PBEsol run on TaNbCo4 (P-6m2), spins ferromagnetic (remark: doubtful) finished: magnetic moment per atom = 0.11 μB per atom
PBE run on δ2-molybdenum mononitride, -4.5% axial strain in the [0001] direction finished: mean lateral strain ε_lat = 1.445 %
PET-MAD-S 1.6 (machine-learned potential) run on rutile tungsten dioxide finished: minimum optical phonon frequency ω_min at the Γ point (imaginary modes negative) = 145.4 cm⁻¹
PBE run on CuTiN2 (P6_3/mmc) (remark: doubtful: it includes the strain energy of another functional's geometry) finished: ΔH_f = -0.20 eV/atom
r2SCAN run on TeMoO6 (P4/mmm), in the WMoO6 lattice (remark: doubtful) finished: DOS within ~0.2 eV of E_F = 0.060 states/eV per atom
PBE+D3 run on NaCuO (P4/mmm) (remark: doubtful) finished: hole effective mass (harmonic mean over directions) = 2.058 mₑ
PBEsol run on Cu2GaAlO4 (P-3m1), +1.2% equibiaxial strain in (10-10) finished: minimum optical phonon frequency ω_min at the Γ point (imaginary modes negative) = 66.61 cm⁻¹
PBE run on pyrophanite (manganese titanate) finished: bulk modulus B = 159 GPa [expt.: bulk modulus 170 GPa]
PBE run on cubic PZO finished: V/N = 14.7 Å3/atom [expt.: PbZrO3 (Pbam): volume 14.27 Å³/atom (100 K, diffraction)]
PET-OMAD-S (machine-learned potential) run on Zn5In (R32) finished: ΔH_f = 0.07 eV/atom
PBE run on Pt3Cu (Pmmm), +2.4% uniaxial strain along [001] finished: maximum distance from Pt to its first-shell neighbors = 2.898 angstrom
r2SCAN run on ZrWMo4N6 (P3m1), +1.5% axial strain in the [1-100] direction finished: lattice parameter a = 2.915 angstrom, c lattice constant = 17.20 angstrom, D_calc = 9.842 g/cm³, average nearest-neighbor distance = 2.179 angstrom, minimum first-shell coordination distance d_min of N = 2.158 angstrom, maximum distance from N to its first-shell neighbors = 2.305 angstrom
PBEsol run on GaAlN2 (P3m1) finished: minimum optical phonon frequency ω_min at the Γ point (imaginary modes negative) = 116.2 cm⁻¹
PBE+D3(BJ) run on B2NP (P-6m2), at 1 GPa finished: ΔV/V_0 = -3.621 %
PBE run on FeCo2NiB4 (Pm), at 8 GPa finished: V/N = 7.6 Å3/atom
PBEsol run on ScGa2In3N6 (C2/m) finished: V/N = 11.3 Å3/atom
GFN1-xTB (tight binding) run on GeTi3O8 (R3m), +2.4% equibiaxial strain in (0001) finished: theoretical band gap = 3.19 eV
r2SCAN run on CaZnSi2O6 clinopyroxene, +1.5% [100]/[010] shear strain finished: hole effective mass (harmonic mean over directions) = 2.463 mₑ, strain-induced change in total energy = 0.444 meV/atom, shear stress = 0.854 GPa
PBEsol run on LiV2O4 spinel, -3% axial strain in the [001] direction finished: theoretical band gap = 0.00 eV
PBE run on SrLi4CTe (R3m), at 3 GPa (remark: without LO-TO splitting) finished: highest Γ-point phonon frequency = 521 cm⁻¹
LAK run on GeBiSbS4 (I-4m2) finished: theoretical band gap = 0.44 eV
PET-MAD-S 1.6 (machine-learned potential) run on Re2N3F3 (C2) finished: ΔH_f = -0.98 eV/atom
revPBE run on Cs2AuBiBr6 (P4/mmm) (remark: doubtful) finished: DOS within ~0.2 eV of E_F = 0.147 states/eV per atom
PBEsol run on rock-salt AgCl (Fm-3m) finished: D_calc = 5.867 g/cm³, average nearest-neighbor distance = 2.727 angstrom, lattice parameter a = 5.454 angstrom, average of the 6 shortest interatomic distances from the Ag site = 2.727 angstrom [expt.: density 5.56 g/cm³ (single crystal, 293 K), a = 5.549 Å (chlorargyrite, rock salt, 299 K, X-ray diffraction)]
PET-OMAD-S (machine-learned potential) run on SrGaSb (R3) finished: V/N = 29.9 Å3/atom
PBEsol run on GeSn2N4 (Pm), at 4 GPa finished: maximum distance from Sn to its first-shell neighbors = 2.119 angstrom, ΔV/V_0 = -3.984 %
PBE0@PBE run on SrCa3Zn2P4 (Amm2) finished: theoretical smallest direct gap = 1.883 eV
r2SCAN run on Mo2As2O (R-3m), +3% axial strain in the [0001] direction finished: DOS within ~0.2 eV of E_F = 0.744 states/eV per atom, strain-induced change in total energy = 8.993 meV/atom
PBEsol run on MgCdZn2O4 (Amm2) finished: maximum distance from Cd to its first-shell neighbors = 2.224 angstrom
PET-MAD-S 1.6 (machine-learned potential) run on TaTi3Zn2Si2 (Fmm2) finished: V/N = 14.9 Å3/atom
PBEsol run on Hf2Ta3C5 (R-3m), +0.5% axial strain in the [1-100] direction finished: DOS within ~0.2 eV of E_F = 0.255 states/eV per atom, strain-induced change in total energy = 0.370 meV/atom, tension-positive uniaxial stress = 2.486 GPa
PBEsol run on Lu3InN4 (I4/mmm) finished: polycrystalline shear modulus in the Voigt-Reuss-Hill approximation = 129.1 GPa, Hill Young's modulus E_H = 313.0 GPa, stiffness matrix element C11 = 354.2 GPa, stiffness matrix element C12 = 90.05 GPa, stiffness matrix element C13 = 102.1 GPa